First-principles data

1. Zr6NiGa2 [P-62m], at 4 GPa: DFT (PBEsol) volume 18.7 Å³ per atom
2. ordered Cs2NaAs0.5P0.5 [P-6m2, #187]: PET-OMat-S+D3(BJ) (machine-learned potential) volume 39.1 Å³ per atom
3. TiAlO3 [R-3, #148], +1% (0001) biaxial strain: DFT (r2SCAN) volume 9.6 Å³ per atom
4. ordered In0.5Ga0.5As [R3m, #160]: DFT (PBEsol) volume 25.4 Å³ per atom
5. Pb3Zr2TiO9 [P3m1]: hybrid DFT (HSE06) volume 13.8 Å³ per atom
6. CdClI [P3m1, #156]: rVV10 volume 30.7 Å³ per atom
7. Li3Ag [Cmmm, #65]: N12 volume 16.9 Å³ per atom
8. Cs2CdS2 [Ibam, #72], +1.6% (010) biaxial strain: MACE-MPA-0 (machine-learned potential) volume 36.8 Å³ per atom
9. RuBiSe [P2_1/c, #14]: PET-OMAD-S (machine-learned potential) volume 20.7 Å³ per atom
10. AuInSTe [Cc, #9]: BEEF-vdW volume 31.6 Å³ per atom
11. HgPb3S3Se [Pmmm]: DFT (PBEsol) volume 25.0 Å³ per atom
12. PtSe2 [R-3m]: rVV10 volume 23.5 Å³ per atom; vs measured: PtSe2 (P-3m1): volume = 20.18 Å³/atom (diffraction)
13. Mo2TiSi3 [Amm2, #38], +0.75% uniaxial strain parallel to [010]: DFT (r2SCAN) volume 14.3 Å³ per atom
14. Ca2O2Cl3 [C2/m, #12], -3% uniaxial strain parallel to [100]: MACE-MPA-0 (machine-learned potential) (remark: doubtful: it relaxed to a cell whose proportions differ from the given one's by over 8%) volume 22.3 Å³ per atom
15. ordered AuAlSe1.5Te0.5 [C2, #5], pressurized to 6 GPa: PET-OMAD-S (machine-learned potential) volume 21.6 Å³ per atom
16. Au2ZnSiSe4 [I-4]: DFT (PBEsol) volume 23.3 Å³ per atom
17. Ir2CuZn [P4mm, #99]: DFT (LDA) volume 13.0 Å³ per atom
18. ReMoB2 [Amm2]: HSEsol volume 9.9 Å³ per atom
19. V2Fe [P-3m1, #164], pressurized to 2.5 GPa: hybrid DFT (HSE06) volume 11.6 Å³ per atom
20. WSi2C3 [Imm2, #44], -0.75% uniaxial strain parallel to [001]: PET-OMat-S (machine-learned potential) volume 11.3 Å³ per atom
21. K2NiF4-type C2S [I4/mmm, #139], +2% (100) biaxial strain: optB86b-vdW volume 11.0 Å³ per atom; vs measured: unstrained Ca2SiO4 (P21/c): volume = 14.02 Å³/atom (298 K, diffraction)
22. FeCuN [P4/nmm, #129]: hybrid DFT (HSE06) volume 10.9 Å³ per atom
23. Au6CdAg [Cmmm, #65]: r²SCAN+D3(BJ)-ATM volume 17.6 Å³ per atom
24. AlGa4N3O3 [Pmm2]: hybrid DFT (HSE06) volume 12.1 Å³ per atom
25. WRu2Zn [Fm-3m, #225], pressurized to 10 GPa: vdW-DF-cx volume 13.5 Å³ per atom
26. ordered In0.6Al0.4P0.6As0.4 [Imm2, #44]: MACE-MPA-0 (machine-learned potential) volume 25.2 Å³ per atom
27. AlPOTe2Se [P1, #1]: DFT (r2SCAN) volume 28.1 Å³ per atom
28. ordered Ti0.5Hf0.5Cr2 [F-43m, #216]: MS-PBEl volume 13.8 Å³ per atom
29. ZnInGa3 [Cm]: DFT (r2SCAN) volume 19.4 Å³ per atom
30. ordered In0.25Ga0.75P0.25Sb0.75 [P3m1, #156], -3% uniaxial strain parallel to [1-100]: DFT (PBEsol) volume 27.4 Å³ per atom
31. Al4SnSb [P4/mmm, #123]: vdW-DF2 volume 26.0 Å³ per atom
32. YSi2TaSe8 [I-4m2, #119]: DFT (r2SCAN) volume 25.2 Å³ per atom